{"formula": "LiRuGa2", "sg": "Fm-3m", "xc": "PET-OMat-S (machine-learned potential)", "softest optical mode frequency at q = 0 (negative if unstable) [cm-1]": 154.4}
{"formula": "LaAs3O8", "sg": "Cm", "xc": "MACE-MPA-0 (machine-learned potential)", "softest optical mode frequency at q = 0 (negative if unstable) [cm-1]": -162.9}
{"formula": "alpha-quartz GeO2", "observed": "refractive index = 1.735 (quartz), size of the birefringence = 0.04 (hexagonal); GeO2 (P42/mnm): electronic permittivity = 4.4 (along c)", "xc": "PBE", "softest optical mode frequency at q = 0 (negative if unstable) [cm-1]": 111.5, "mean electronic dielectric constant ε∞": 3.125, "directionally averaged long-wavelength refractive index": 1.768, "Δn (ne − no)": 0.030}
{"formula": "Ni3Si", "sg": "Pm-3m", "case": "+2% biaxial strain in the (001) plane, other dimensions held", "xc": "GFN1-xTB (tight binding)", "softest optical mode frequency at q = 0 (negative if unstable) [cm-1]": -91.22}
{"formula": "ordered W0.5Mo0.5S2", "sg": "P-6m2", "case": "(0001)-plane biaxial strain: +0.5%", "xc": "PBE+D3(BJ)", "softest optical mode frequency at q = 0 (negative if unstable) [cm-1]": 32.30, "mean electronic dielectric constant ε∞": 12.25, "directionally averaged long-wavelength refractive index": 3.500}
{"formula": "WK2O4", "sg": "C2/m", "xc": "PET-OMAD-S (machine-learned potential)", "softest optical mode frequency at q = 0 (negative if unstable) [cm-1]": 20.94}
{"formula": "B2 AlPd", "sg": "Pm-3m", "case": "under biaxial strain of +1% in the (110) plane, other dimensions fixed", "xc": "PBEsol", "softest optical mode frequency at q = 0 (negative if unstable) [cm-1]": 222.6}
{"formula": "ordered Sc0.5Al0.5N", "sg": "P3m1", "xc": "PBE", "softest optical mode frequency at q = 0 (negative if unstable) [cm-1]": 203.3, "mean electronic dielectric constant ε∞": 5.863, "directionally averaged long-wavelength refractive index": 2.421, "Δn (ne − no)": -0.008}